Computed values

compound; space group; system; experimental value; method; remark; result
LiGeTaWO8; P-421m; -; -; DFT-r2SCAN; -; V/N 11 Å³/atom
tetragonal W₉InAs₂; P4/mmm, no. 123; -; -; DFT-r2SCAN; -; magnetic moment 0.0 μB per atom
rhombohedral LiScTi₂O₆; R3, no. 146; -; -; DFT-r2SCAN; -; "shear modulus G 80 GPa; E 204 GPa"
HfZrN2; P4/mmm; -; -; DFT-r2SCAN; -; "shear modulus G 163 GPa; E 409 GPa"
rhombohedral HfMo₆S₁₄Br₆Cl₆; R-3m, no. 166; -; -; r²SCAN+D4; -; "shear modulus G 9 GPa; E 24 GPa"
rhombohedral KSr₉Cu₉P₉; R3m, no. 160; -; -; r²SCAN+rVV10; -; "calculated density 4.54 g/cm³; E_compound − E_competing phases 34 meV atom⁻¹; energy of cohesion 4.02 eV per atom; DOS at the Fermi level 0.10 per eV per atom"
RhPdCu2ZnAl3; P4/nmm; (100) surface; -; RPBE; -; H adsorption energy (RPBE) -0.16 eV
monoclinic Zn₅Te₄Se; C2, no. 5; Sb on the Te site; -; the study of a defect (r²SCAN, against HSE06's band edges); -; defect formation energy at mid-gap under the most favorable growth conditions 0.26 eV
TaCr2; P63/mmc; -; TaCr2 (cubic, Fd-3m): formation enthalpy = -27 kJ/mol (298 K); DFT-r2SCAN; -; E_f 0.1 eV per atom
cubic Ta; I-43m, no. 217; -; Ta (Im-3m): density = 16.6 g/cm³ (bulk), cohesive energy = 186.9 kcal/mol (heat of atomization); DFT-r2SCAN; -; "calculated density 16.25 g/cm³; energy of cohesion 7.87 eV per atom; DOS at the Fermi level 0.492 per eV per atom"
tetragonal Ga₅As₄; I-4m2, no. 119; -; -; r²SCAN+rVV10; -; V/N 23 Å³/atom
tetragonal Ag₂MgGeO₄; I-4, no. 82; -; -; DFT-r2SCAN; -; E_f -1.5 eV per atom
monoclinic Bi₅Te₇; C2/m, no. 12; spin-paired calculation; -; r²SCAN+rVV10; -; E_f -0.2 eV per atom
triclinic Ga₈SbBr₈Cl₇; P1, no. 1; -; -; rev-vdW-DF2; -; E_f -0.8 eV per atom
tetragonal ZrIr₂SnSb₂; P-4m2, no. 115; -; -; r²SCAN+rVV10; -; "calculated density 10.89 g/cm³; E_compound − E_competing phases 85 meV atom⁻¹; energy of cohesion 5.68 eV per atom; DOS at the Fermi level 0.24 per eV per atom"
orthorhombic AcAl₂N₃; Cmc2₁, no. 36; -; -; DFT-r2SCAN; -; V/N 14 Å³/atom
Ba6Sc2Te3O18; Immm; -; -; DFT-r2SCAN; -; magnetic moment 0.0 μB per atom
orthorhombic Ti₂GaAl₄Ge; Cmmm, no. 65; -; -; DFT-PBEsol; -; incompressibility 115 GPa
hexagonal La₂O₃; P-3m1, no. 164; ion: O, by: vacancy, directions: 1; -; a learned potential (on structures that it relaxed and DFT didn't); -; diffusion barrier of oxygen vacancies along the easiest route, computed with a machine-learning force field (MLFF) 0.53 eV
trigonal BaCu₂SiTe₄; P3₁21, no. 152; -; -; DFT-r2SCAN; -; incompressibility 39 GPa
orthorhombic Bi₂O₃; Pbcn, no. 60; -; Bi2O3 (P-421c): volume = 16.88 Å³/atom (diffraction); DFT-r2SCAN; -; V/N 18 Å³/atom
tetragonal VNi₁₂CuZn₂; P4/mmm, no. 123; -; -; DFT-r2SCAN; the magnetic order is undecided; "largest atomic magnetic moment 0.62 μ_B; net magnetization 0.30 T; magnitude of the spin polarisation P at the Fermi energy 62 %; magnetic energy difference ΔE = E_other − EFM (lowest-energy other order) 2 meV per magnetic atom"
monoclinic Ni₄GeSi₃; P2₁/m, no. 11; -; -; DFT-r2SCAN; -; E_f -0.4 eV per atom
monoclinic NaMgZnAlTe₄; Pc, no. 7; -; -; DFT-HSE06; -; "theoretical direct gap Eg^dir 2.68 eV; theoretical band gap including spin-orbit coupling 2.41 eV"